| formula | space group | case | theory | result | lab value |
|---|---|---|---|---|---|
| KPd$_{2}$Se$_{3}$ | P$\bar{3}$m1, no. 164 | - | an independent-particle absorption spectrum (r2SCAN, shifted to HSE06's gap) | electronic contribution to the relative permittivity at the independent-particle level 10.96; variation of the optical absorption onset with polarisation 0.15 eV; calculated absorption onset relative to the band gap 0.16 eV | - |
| YSeCl | Pmmn, no. 59 | gap: HSE06, wavelength: 589, thickness: 500 | r2SCAN+D4 with independent particles and HSE06's gap | electronic contribution to the relative permittivity at the independent-particle level 4.63 | - |
| B1 BaO | - | - | r2SCAN with independent particles and G0W0's gap | electronic contribution to the relative permittivity at the independent-particle level 3.55; Abbe number (ν$_{d}$) 33.4; variation of the optical absorption onset with polarisation 0.00 eV; abs. coeff. (285 nm) 6.14 per μm | electronic permittivity 3.83 |
| TeBr2Cl2 | P2/c | - | r2SCAN+rVV10 with independent particles and HSE06's gap | electronic contribution to the relative permittivity at the independent-particle level 5.28; Abbe number (ν$_{d}$) 7.8; variation of the optical absorption onset with polarisation 0.36 eV; maximum theoretical power conversion efficiency (PCE) of a solar absorber layer 500 nm thick 3.1 %; abs. coeff. (589 nm) 0.00 per μm | - |
| Sr$_{2}$NBr | R$\bar{3}$m, no. 166 | - | r2SCAN with independent particles and HSE06's gap | electronic contribution to the relative permittivity at the independent-particle level 4.40; Abbe number (ν$_{d}$) 11.4; variation of the optical absorption onset with polarisation 0.00 eV; maximum theoretical power conversion efficiency (PCE) of a solar absorber layer 500 nm thick 4.9 %; abs. coeff. (589 nm) 0.00 per μm | - |
| Sr$_{2}$AgPI$_{2}$ | P6$_{3}$/mmc, no. 194 | - | r2SCAN+rVV10 with independent particles and HSE06's gap | electronic contribution to the relative permittivity at the independent-particle level 5.83; variation of the optical absorption onset with polarisation 1.52 eV; maximum theoretical power conversion efficiency (PCE) of a solar absorber layer 500 nm thick 28.6 %; abs. coeff. (589 nm) 6.27 per μm | - |
| Cu2ZrBr6 | Cm | - | r2SCAN+rVV10 with independent particles and HSE06's gap | electronic contribution to the relative permittivity at the independent-particle level 4.67; Abbe number (ν$_{d}$) 9.1; variation of the optical absorption onset with polarisation 0.09 eV; maximum theoretical power conversion efficiency (PCE) of a solar absorber layer 500 nm thick 3.8 %; abs. coeff. (589 nm) 0.00 per μm | - |
| Hg$_{6}$(PF$_{6}$)Te$_{4}$F$_{3}$ | P3m1, no. 156 | - | r2SCAN with independent particles and HSE06's gap | electronic contribution to the relative permittivity at the independent-particle level 5.05; Abbe number (ν$_{d}$) 7.4; variation of the optical absorption onset with polarisation 0.01 eV; maximum theoretical power conversion efficiency (PCE) of a solar absorber layer 500 nm thick 3.6 %; abs. coeff. (589 nm) 0.00 per μm | - |
| La$_{2}$TiO$_{3}$S$_{2}$ | Cm, no. 8 | - | r2SCAN with independent particles and G0W0's gap | electronic contribution to the relative permittivity at the independent-particle level 4.97 | - |
| InSnF$_{3}$ | P2$_{1}$/c, no. 14 | - | r2SCAN with independent particles and HSE06's gap | electronic contribution to the relative permittivity at the independent-particle level 4.06; variation of the optical absorption onset with polarisation 0.44 eV; maximum theoretical power conversion efficiency (PCE) of a solar absorber layer 500 nm thick 6.5 %; abs. coeff. (589 nm) 0.00 per μm | - |
| Cs$_{2}$NiP$_{2}$ | Cmcm, no. 63 | - | r2SCAN with independent particles and r2SCAN's gap | electronic contribution to the relative permittivity at the independent-particle level 8.28; variation of the optical absorption onset with polarisation 0.16 eV | - |
| Rb$_{2}$NiCl$_{6}$ | Fm$\bar{3}$m, no. 225 | - | r2SCAN+rVV10 with independent particles and r2SCAN+rVV10's gap | electronic contribution to the relative permittivity at the independent-particle level 5.53; variation of the optical absorption onset with polarisation 0.00 eV | - |